Computed values

## Ge5Si3 [P3m1], -2.4% uniaxial strain along [0001]
PET-OMat-S (machine-learned potential) results
remark: without LO-TO splitting
top optical phonon: 465 cm-1

## GaAs [#186], with the lattice vectors of InAs
revPBE results
remark: without LO-TO splitting
top optical phonon: 190 cm-1
expt.: unstrained GaAs (F-43m): highest zone-centre phonon 268.2 cm⁻¹ (far-infrared ellipsometry)